crystal & space group & case & theory & remark & result & experiment \\
\hline
ThAl & Cmcm & +2.4% uniaxial strain along [100] & GGA-PBEsol & without LO-TO splitting & ω$_{max}$(Γ) 348 cm^-1 & - \\
In4As3P & P-43m & - & LDA & - & incompressibility 62 GPa & - \\
alpha-quartz SiO2 & P3221 & - & GGA-PBE & - & relative energy E$_{rel}$ (reference: C2 structure) -30.50 meV atom⁻¹ & - \\
Ruddlesden–Popper Li$_2$SrNb$_2$O$_7$ & Cmcm & under biaxial strain of +0.75% in the (001) plane & HSE06@PBE & - & calculated VBM–CBM gap 3.70 eV & - \\
LaZn5 & P6/mmm & - & AM05 & - & DOS near E$_F$ (about ±0.2 eV) 0.378 states/eV per atom & - \\
CoTi & Pm$\bar{3}$m & at a pressure of 6 GPa & revPBE & - & calculated VBM–CBM gap 0.00 eV & CoTi (Pm-3m) at ambient pressure: band gap 0 eV (a metal, no gap) \\
HfGeSi$_4$N$_8$ & I$\bar{4}$ & ε_[001] = +0.5%, uniaxial & GFN1-xTB (tight binding) & - & effective mass of electrons 1.18 m_e & - \\
YLu$_3$Fe$_4$O$_{12}$ & Pm & - & PBE+U & - & a-axis length 5.247 Å; b-axis lattice constant 7.660 Å; unit-cell parameter c 5.580 Å; lattice angle β of the conventional cell 90.00 ° & - \\
β-Si3N4 & P63/m & -0.75% biaxial strain in the (10-10) plane & PET-OMAD-S (machine-learned potential) & - & energy relative to the unstrained structure 1.633 meV atom⁻¹; direction-averaged in-plane stress σ$_{ip}$ (positive for tension) -3.379 GPa & - \\
Mg$_2$Cu & P6$_2$22 & ε_[1$\bar{1}$00] = +1%, uniaxial & GGA-PBEsol & - & atomic volume 17.7 A^3/atom & unstrained Mg2Cu (Fddd): volume 18.22 Å³/atom (diffraction) \\
CdSnSb2 & P3m1 & +1% uniaxial strain along [0001] & vdW-DF-C09 & - & atomic volume 35.2 A^3/atom & - \\
CoCuSn$_8$ & C222 & - & GGA-PBEsol & - & formation energy -0.07 eV per atom & - \\
ordered Ge$_{0.4}$Si$_{0.6}$ & R3m & under biaxial strain of -1.2% in the (0001) plane & GGA-PBE & - & a-axis length 3.894 Å; unit-cell parameter c 48.49 Å; volumetric mass density 3.591 g/cm³; average distance from each atom to its closest neighbor 2.387 Å; shortest Ge–neighbor distance in the first coordination shell 2.396 Å; longest center-to-vertex distance in the Ge coordination polyhedron 2.479 Å & - \\
YbC$_6$ & P6$_3$/mmc & under biaxial strain of -1.5% in the (0001) plane & PET-OMat-S (machine-learned potential) & - & atomic volume 9.7 A^3/atom & - \\
Ta2O5 & I4/mmm & - & HSE06@PBE & - & calculated minimum vertical band gap 3.459 eV & Ta2O5 (Amm2): band gap 4.0 eV (powder, diffuse reflectance) \\
brucite (H$_2$MgO$_2$) & - & - & PBE0 & - & calculated VBM–CBM gap 6.92 eV & - \\
ScAlNb2O8 & C222 & +3.6% biaxial strain in the (010) plane, other dimensions held & optB88-vdW & - & calculated VBM–CBM gap 1.84 eV & - \\
CoGe2 & P-3m1 & - & SCAN & doubtful: it includes the strain energy of another functional's geometry & formation energy 0.09 eV per atom & - \\
MgZnO2 & C2/m & - & GGA-PBEsol & doubtful & direction-averaged hole mass m$_h$ (harmonic mean) 0.937 m_e & - \\
Ta$_2$NbC$_3$ & C2/m & Immm ordering & PET-OMat-S (machine-learned potential) & - & atomic volume 11.3 A^3/atom & - \\
rhombohedral Sc₂SSeTe & R3m, rhombohedral & - & PBE+D3(BJ) & - & atomic volume 24.4 A^3/atom & - \\
ordered Si$_{0.5}$Sn$_{0.5}$ & P6$_3$/mmc & - & GGA-PBE & - & D(E$_F$) 0.514 states/eV per atom; average v$_F$ 9.691 10⁵ m/s & - \\
vacancy-ordered double perovskite cesium hexachloromolybdate(IV) & - & - & AM05 & - & magnetic moment per atom 0.22 μ_B/atom & - \\
InNbO$_4$ (indium niobate) & Cmc2$_1$ & - & GGA-PBE & - & volumetric mass density 5.552 g/cm³; average distance from each atom to its closest neighbor 1.951 Å; a-axis length 3.577 Å; b-axis lattice constant 17.32 Å; unit-cell parameter c 5.246 Å; average nearest-neighbor distance at the 7-coordinate In site 2.376 Å & - \\
CdBeSSe & P3m1 & - & GGA-PBEsol & - & incompressibility 63 GPa & - \\
R8 germanium & - & under biaxial strain of +0.8% in the (0001) plane & MACE-MPA-0 (machine-learned potential) & - & atomic volume 21.7 A^3/atom & unstrained Ge (Fd-3m): volume 22.64 Å³/atom (298 K, diffraction) \\
GaAl$_2$Sb$_3$ & P$\bar{3}$m1 & - & LDA & - & calculated VBM–CBM gap 0.00 eV & - \\
ScGa3O6 & Cm & +0.8% biaxial strain in the (001) plane & PET-OMat-S (machine-learned potential) & - & energy relative to the unstrained structure 0.719 meV atom⁻¹; direction-averaged in-plane stress σ$_{ip}$ (positive for tension) 1.467 GPa & - \\
AlBP$_2$ & P$\bar{6}$m2 & - & PBE+D3 & - & calculated minimum vertical band gap 0.366 eV & - \\
c-boron nitride & - & - & GGA-PBE & without LO-TO splitting & ω$_{max}$(Γ) 1026 cm^-1 & highest zone-centre phonon 1055 cm⁻¹ (zinc blende, UV Raman) \\
tetragonal ScCsRb₂F₆ & I4/m, tetragonal & - & HSE & - & calculated VBM–CBM gap 8.07 eV & - \\
GaN$_5$O$_{14}$ & I$\bar{4}$ & - & r2SCAN+D3(BJ) & - & a-axis length 9.183 Å; unit-cell parameter c 5.752 Å; volumetric mass density 2.490 g/cm³; average distance from each atom to its closest neighbor 1.266 Å; shortest Ga–neighbor distance in the first coordination shell 1.882 Å; longest center-to-vertex distance in the Ga coordination polyhedron 1.882 Å & a = 9.277, c = 6.115 Å (single crystal, 298 K, single-crystal X-ray diffraction) \\